Simulation summary

PET-OMat-S+D3(BJ) (machine-learned potential) run on Al5Ga3Te2Se3S3 [P3m1] finished: arithmetic mean of the Voigt and Reuss shear moduli = 18.56 GPa, modulus of elasticity (Hill average) = 46.33 GPa, stiffness matrix element C11 = 88.13 GPa, stiffness matrix element C12 = 21.89 GPa, stiffness matrix element C13 = 10.93 GPa, stiffness matrix element C33 = 38.03 GPa
PET-OMat-S (machine-learned potential) run on LaY2BiSe4 [P4/mmm] finished: enthalpy of formation = -1.33 eV/atom
DFT-r2SCAN run on Nb2CSn MAX phase finished: density of states N(E) averaged over approximately EF ± 0.4 eV = 0.469 states/eV per atom
DFT-PBEsol run on Zn2SnSiO6 [R3] finished: electron effective mass m* = 0.24 mₑ
DFT-r2SCAN run on δ-TiH2 [Fm-3m], (110) surface, 7.7 Å film finished: density of states N(E) averaged over approximately EF ± 0.2 eV = 0.458 states/eV per atom
BLYP run on InGa2P2As [Imm2] finished: electron effective mass m* = 0.04 mₑ
DFT-PBEsol run on InGaPSb [R3m], (11-20) slab, 6.3 Å film finished: ionization potential (IP) = 4.89 eV
DFT-PBEsol run on Ti2TaNbO8 [Immm] finished: volume per atom = 11.1 Å³ per atom
MS2 run on ordered SnS0.5Se0.5 [R-3m], (11-20) slab, 6.2 Å film finished: work function = 4.12 eV
DFT-PBEsol run on TiMo [Pm-3m], vanadium at the molybdenum position, 1 in 16 finished: unit-cell parameter a = 3.124 Å, average bond length at the dopant site (8 nearest neighbors) = 2.712 Å, lattice volume change on a per-atom basis = -0.177 %
DFT-r2SCAN run on HfNb3N4 [Imm2], (100) slab, 6.0 Å film finished: density of states N(E) averaged over approximately EF ± 0.2 eV = 0.485 states/eV per atom
optB86b-vdW run on Ba2Pd4P2SbAs [I4mm] (remark: doubtful) finished: density of states N(E) averaged over approximately EF ± 0.4 eV = 0.387 states/eV per atom
DFT-PBE run on Pt2Si3 [P63/mmc], (11-20) slab, 5.9 Å film finished: calculated VBM–CBM gap = 0.00 eV
DFT-PBE run on RuNbO4 [Cmmm], (100) slab, 9.7 Å film finished: work function = 4.88 eV
PBE+D3(BJ) run on HfSn3S7Se [P3m1], neutral sulfur vacancy defect (Vac_S) (site 3 of 7), 36-atom cell, from the pure elements finished: E_f = 1.69 eV
DFT (LDA) run on CoFe [R-3m], (11-20) slab, 8.9 Å film finished: density of states N(E) averaged over approximately EF ± 0.2 eV = 1.317 states/eV per atom, spin polarisation near the Fermi level = -50.23 %, largest single-site spin moment (m_max) = 2.813 μ_B
DFT (LDA) run on Ag3Cu3N2 [P-4m2], lead at the silver position (Pb_Ag) (site 2 of 2), 1 in 12 (remark: doubtful) finished: net μ_spin per cell = 0.004 μ_B, largest single-site spin moment (m_max) = 0.002 μ_B
rev-vdW-DF2 run on PtAsF [P3m1] finished: enthalpy of formation = -0.82 eV/atom
DFT-PBEsol run on α-Fe, (111) slab, 10.5 Å film finished: work function = 4.07 eV; vs lab value: work function = 4.81 eV ((111) face)
DFT-r2SCAN run on BaAl4 [I4/mmm], (100) slab, 9.1 Å film (remark: doubtful) finished: density of states N(E) averaged over approximately EF ± 0.2 eV = 0.456 states/eV per atom
PBE+D3(BJ) run on InS [P63/mmc], sheet, 2 layers finished: ionization potential (IP) = 6.12 eV
DFT-PBE run on Sn2GeSi3N8 [Pm], neutral silicon vacancy defect (Vac_Si) (site 2 of 3), 28-atom cell, from the pure elements finished: E_f = 10.69 eV
DFT (LDA) run on LaY2LuO6 [P3m1], magnesium at the lutetium position (Mg_Lu), 1 in 4 (remark: doubtful: it includes the strain energy of another functional's geometry) finished: substitutional energy = 5.36 eV
PET-OMat-S (machine-learned potential) run on MoW3Ge4Si4 [I4mm] finished: volume per atom = 14.5 Å³ per atom
DFT-PBE run on KRbAl2Ge2O8 [P3] finished: static relative permittivity = 8.4
PBE+D3(BJ) run on In3PAs2 [P3m1], silicon at the phosphorus position (Si_P), 1 in 4 (remark: doubtful: it includes the strain energy of another functional's geometry) finished: substitutional energy = 1.52 eV
r2SCAN+rVV10 run on PtSn4 [Ccce], (110) slab, 8.4 Å film finished: calculated VBM–CBM gap = 0.00 eV; vs lab value: bulk PtSn4 (orthorhombic PtSn4 type, Ccce): band gap = 0 eV (metallic, no gap)
DFT-PBEsol run on NiAs-type MoN [P63/mmc], (10-10) slab, 7.5 Å film finished: work function = 4.17 eV; vs lab value: MoN (phase not stated): work function = 5.33 eV (capacitor top electrode material)
DFT-PBEsol run on TiMoPt2Ni2 [Cm], (010) slab, 8.2 Å film finished: work function = 4.47 eV
HSE06@PBE run on NaGeNO [Pca21], (100) slab, 14.0 Å film finished: calculated VBM–CBM gap = 3.70 eV
PET-OMat-S (machine-learned potential) run on InGa2PAs2 [I-4m2] finished: arithmetic mean of the Voigt and Reuss shear moduli = 33.68 GPa, modulus of elasticity (Hill average) = 85.01 GPa, stiffness matrix element C11 = 109.9 GPa, stiffness matrix element C12 = 23.32 GPa, stiffness matrix element C13 = 44.50 GPa, stiffness matrix element C33 = 91.62 GPa
r2SCAN+SOC run on Au5CuSn6 [P-3m1] finished: density of states N(E) averaged over approximately EF ± 0.4 eV = 0.320 states/eV per atom